DFT results

Interstitial Cu in Ga3AlN4 (space group Pm) was studied in the study of a defect (r2SCAN, against HSE06's band edges), where its defect formation energy at mid-gap under the most favorable growth conditions equals 4.13 eV and its copper interstitial defect formation energy relative to the pure element, with the Fermi level at midgap equals 4.08 eV. Within DFT (r2SCAN), a (11$\bar{2}$2)-oriented surface of ScRhTe (space group #186) is found to have a surface energy σ of 0.97 J/m2. Within r2SCAN+rVV10, Sr$_{2}$BeSb$_{2}$ (space group #132) is found to have an average volume per atom of 29.7 Å3/atom. ScH$_{2}$I (space group #11) was studied in DFT (r2SCAN), where its E$_{form}$ equals -0.78 eV/atom. Within hybrid DFT (HSE06), AgZnInTe$_{3}$ (space group #8) is found to have a theoretical min. direct gap of 1.02 eV and a theoretical band-gap energy (incl. SOC) of 0.86 eV. Within DFT (r2SCAN), Ag$_{2}$O (space group #227) is found to have an average volume per atom of 35.3 Å3/atom. In the lab, Ag2O (Pn-3m) shows a volume of 17.50 Å³/atom (diffraction). Mn$_{2}$Ti$_{3}$SnO$_{12}$ (space group #65) was studied in r2SCAN+U, where its formation energy of a surface O vacancy equals -1.34 eV. Y$_{3}$HfZn$_{10}$ (space group #71) was studied in DFT (r2SCAN), where its magnetization M equals 0.00 Bohr magnetons per atom.